Computed values

## Al<sub>2</sub>InP<sub>3</sub> [Imm2]
GGA-PBEsol results
lattice constant a: 3.956 Å
lattice constant b: 11.86 Å
lattice constant c: 5.598 Å
density: 3.309 g/cm³
mean distance to the nearest neighbour: 2.388 Å
shortest distance from In to its first shell of neighbours: 2.519 Å

## NbAsP [C2/m]
r²SCAN results
lattice constant a: 9.091 Å
lattice constant b: 3.345 Å
lattice constant c: 7.734 Å
density: 6.381 g/cm³
mean distance to the nearest neighbour: 2.553 Å
β of the conventional cell: 118.4 °

## Al<sub>3</sub>Ga<sub>2</sub>Zr [P-4m2]
r²SCAN results
lattice constant a: 4.036 Å
lattice constant c: 6.644 Å
density: 4.782 g/cm³
mean distance to the nearest neighbour: 2.626 Å
mean distance from Zr to its 12 nearest neighbours: 2.876 Å

## Bi<sub>3</sub>AuCo [P2<sub>1</sub>/m]
r²SCAN results
lattice constant a: 7.769 Å
lattice constant b: 4.045 Å
lattice constant c: 7.979 Å
density: 11.83 g/cm³
mean distance to the nearest neighbour: 2.730 Å
β of the conventional cell: 98.70 °

## InGaAl2N4 [I-42m], +2.4% biaxial strain in the (001) plane
r²SCAN results
lattice constant a: 4.675 Å
lattice constant c: 8.798 Å
density: 5.088 g/cm³
mean distance to the nearest neighbour: 1.957 Å
shortest distance from Al to its first shell of neighbours: 1.924 Å
longest distance from Al to its first shell of neighbours: 1.924 Å

## CdS [P6<sub>3</sub>mc], pressure: 6 GPa
GGA-PBEsol results
lattice constant a: 4.010 Å
lattice constant c: 52.35 Å
density: 5.267 g/cm³
mean distance to the nearest neighbour: 2.455 Å
shortest distance from S to its first shell of neighbours: 2.454 Å
longest distance from S to its first shell of neighbours: 2.455 Å
experiment: CdS (greenockite, P63mc) at ambient pressure: density = 4.8 g/cm³ (specific gravity of mineral)

## Ba<sub>4</sub>P<sub>2</sub>ClBr [P2/m]
r²SCAN results
lattice constant a: 8.111 Å
lattice constant b: 4.683 Å
lattice constant c: 8.183 Å
density: 4.113 g/cm³
mean distance to the nearest neighbour: 3.251 Å
β of the conventional cell: 109.3 °

## Ni<sub>5</sub>V [Cmmm]
GGA-PBEsol results
lattice constant a: 3.489 Å
lattice constant b: 10.38 Å
lattice constant c: 3.518 Å
density: 8.974 g/cm³
mean distance to the nearest neighbour: 2.441 Å
mean distance from V to its 12 nearest neighbours: 2.459 Å

## W<sub>2</sub>VCN<sub>2</sub> [C2], pressure: 5 GPa
r²SCAN results
lattice constant a: 6.218 Å
lattice constant b: 4.905 Å
lattice constant c: 3.951 Å
density: 13.22 g/cm³
mean distance to the nearest neighbour: 2.125 Å

## AlCdAsSe [R3m]
r²SCAN results
lattice constant a: 4.120 Å
lattice constant c: 20.74 Å
density: 4.793 g/cm³
mean distance to the nearest neighbour: 2.482 Å
shortest distance from Se to its first shell of neighbours: 2.419 Å
longest distance from Se to its first shell of neighbours: 2.651 Å

## PdWHf<sub>2</sub> [Cmmm]
r²SCAN results
lattice constant a: 4.689 Å
lattice constant b: 4.693 Å
lattice constant c: 6.599 Å
density: 14.80 g/cm³
mean distance to the nearest neighbour: 2.853 Å
mean distance from Pd to its 8 nearest neighbours: 2.895 Å

## Al<sub>2</sub>Co<sub>3</sub>W [P4/mmm]
GGA-PBEsol results
lattice constant a: 2.735 Å
lattice constant c: 9.365 Å
density: 9.825 g/cm³
mean distance to the nearest neighbour: 2.457 Å
mean distance from Al to its 8 nearest neighbours: 2.428 Å

## eta-Sn<sub>4</sub>Au [Ccce], +0.8% (010) biaxial strain
r²SCAN results
lattice constant a: 6.542 Å
lattice constant b: 11.91 Å
lattice constant c: 6.586 Å
density: 8.693 g/cm³
mean distance to the nearest neighbour: 2.900 Å
shortest distance from Sn to its first shell of neighbours: 2.900 Å
experiment: Sn4Au (Ccce): a = 6.547, b = 11.757, c = 6.496 Å (X-ray diffraction, on the paper's own axes); unstrained Sn4Au (η, PtSn4 type, Aea2): density = 9.2 g/cm³

## Al<sub>3</sub>CuAs<sub>2</sub>Te<sub>2</sub> [P-4m2]
r²SCAN results
lattice constant a: 4.120 Å
lattice constant c: 11.80 Å
density: 4.555 g/cm³
mean distance to the nearest neighbour: 2.507 Å

## SiTe<sub>2</sub> [I-42d], +1.6% uniaxial deformation along [001]
r²SCAN results
lattice constant a: 6.423 Å
lattice constant c: 10.06 Å
density: 4.534 g/cm³
mean distance to the nearest neighbour: 2.530 Å
shortest distance from Si to its first shell of neighbours: 2.530 Å
longest distance from Si to its first shell of neighbours: 2.530 Å
experiment: unstrained SiTe2 (phase not stated): density = 4.39 g/cm³

## Cr<sub>3</sub>Ti [Immm]
r²SCAN results
lattice constant a: 2.914 Å
lattice constant b: 4.101 Å
lattice constant c: 8.309 Å
density: 6.819 g/cm³
mean distance to the nearest neighbour: 2.472 Å

## 3R-AlCuO<sub>2</sub>
r²SCAN results
lattice constant a: 2.843 Å
lattice constant c: 16.97 Å
density: 5.138 g/cm³
mean distance to the nearest neighbour: 1.875 Å
mean distance from Al to its 6 nearest neighbours: 1.903 Å
experiment: a = 2.858, c = 16.958 Å (delafossite), density = 5.104 g/cm³ (rhombohedral, X-ray)

## GeSbTe<sub>3</sub> [R-3]
rVV10 results
lattice constant a: 7.436 Å
lattice constant c: 21.11 Å
density: 5.690 g/cm³
mean distance to the nearest neighbour: 2.721 Å

## ZnPdHf<sub>4</sub> [Cmmm]
r²SCAN results
lattice constant a: 4.503 Å
lattice constant b: 11.50 Å
lattice constant c: 4.505 Å
density: 12.61 g/cm³
mean distance to the nearest neighbour: 2.903 Å

## Au<sub>2</sub>InSb [Pm]
r²SCAN results
lattice constant a: 4.145 Å
lattice constant b: 3.954 Å
lattice constant c: 5.560 Å
density: 11.81 g/cm³
mean distance to the nearest neighbour: 2.798 Å
β of the conventional cell: 103.4 °

## Al2NP [Pmc21]
r²SCAN results
lattice constant a: 3.467 Å
lattice constant b: 6.040 Å
lattice constant c: 5.618 Å
density: 2.793 g/cm³
mean distance to the nearest neighbour: 2.025 Å
shortest distance from Al to its first shell of neighbours: 1.910 Å

## kesterite Cu2ZnSnSe4 [I-4]
r²SCAN results
lattice constant a: 5.699 Å
lattice constant c: 11.38 Å
density: 5.634 g/cm³
mean distance to the nearest neighbour: 2.440 Å
shortest distance from Se to its first shell of neighbours: 2.411 Å
longest distance from Se to its first shell of neighbours: 2.584 Å
experiment: a = 5.685, c = 11.329 Å, density = 5.643 g/cm³ (calculated from measured lattice parameters)

## SnCaBa [Pnma]
HSE06 results
lattice constant a: 8.892 Å
lattice constant b: 5.317 Å
lattice constant c: 9.735 Å
density: 4.274 g/cm³
mean distance to the nearest neighbour: 3.380 Å
mean distance from Ba to its 16 nearest neighbours: 4.115 Å

## Rb2AsBr5 [I4mm]
r²SCAN results
lattice constant a: 7.920 Å
lattice constant c: 9.425 Å
density: 3.625 g/cm³
mean distance to the nearest neighbour: 2.834 Å

## ZnBaO<sub>2</sub> [Cmcm], pressure: 10 GPa
r²SCAN results
lattice constant a: 3.394 Å
lattice constant b: 11.73 Å
lattice constant c: 5.743 Å
density: 6.818 g/cm³
mean distance to the nearest neighbour: 2.127 Å
shortest distance from Ba to its first shell of neighbours: 2.675 Å

## Al<sub>2</sub>Sr<sub>3</sub>As<sub>4</sub> [C2/c], pressure: 1 GPa
r²SCAN results
lattice constant a: 13.47 Å
lattice constant b: 10.42 Å
lattice constant c: 6.793 Å
density: 4.296 g/cm³
mean distance to the nearest neighbour: 2.665 Å
shortest distance from Sr to its first shell of neighbours: 3.054 Å
experiment: Al2Sr3As4 (monoclinic, C2/c) at ambient pressure: density = 4.259 g/cm³ (200 K, from X-ray cell)

## In<sub>4</sub>NP<sub>3</sub> [R3m], +2% (0001) biaxial strain
r²SCAN results
lattice constant a: 4.102 Å
lattice constant c: 39.09 Å
density: 4.951 g/cm³
mean distance to the nearest neighbour: 2.428 Å
shortest distance from P to its first shell of neighbours: 2.529 Å
longest distance from P to its first shell of neighbours: 2.555 Å

## CuSr<sub>2</sub>O<sub>2</sub>F<sub>2</sub> [I4/mmm]
r²SCAN results
lattice constant a: 3.954 Å
lattice constant c: 12.82 Å
density: 5.114 g/cm³
mean distance to the nearest neighbour: 2.260 Å

## Ga2AlP2As [P3m1], +3.6% biaxial strain in the (0001) plane
r²SCAN results
lattice constant a: 4.049 Å
lattice constant c: 9.432 Å
density: 3.761 g/cm³
mean distance to the nearest neighbour: 2.394 Å
shortest distance from Al to its first shell of neighbours: 2.365 Å
longest distance from Al to its first shell of neighbours: 2.469 Å

## Ag<sub>4</sub>TeS<sub>7</sub> [P1]
r²SCAN results
lattice constant a: 6.499 Å
lattice constant b: 6.597 Å
lattice constant c: 7.908 Å
density: 4.777 g/cm³
mean distance to the nearest neighbour: 2.316 Å
shortest distance from Te to its first shell of neighbours: 2.341 Å

## Au2CaSiSe2Te2 [C2]
r²SCAN results
remark: doubtful: the cell's symmetry or starting geometry may have kept it from a lower structure
lattice constant a: 11.06 Å
lattice constant b: 6.807 Å
lattice constant c: 7.083 Å
density: 6.757 g/cm³
β of the conventional cell: 126.2 °

## PtRuO<sub>4</sub> [Cmmm]
r²SCAN results
lattice constant a: 6.384 Å
lattice constant b: 6.391 Å
lattice constant c: 3.133 Å
density: 9.355 g/cm³
mean distance to the nearest neighbour: 1.962 Å
mean distance from Ru to its 6 nearest neighbours: 1.967 Å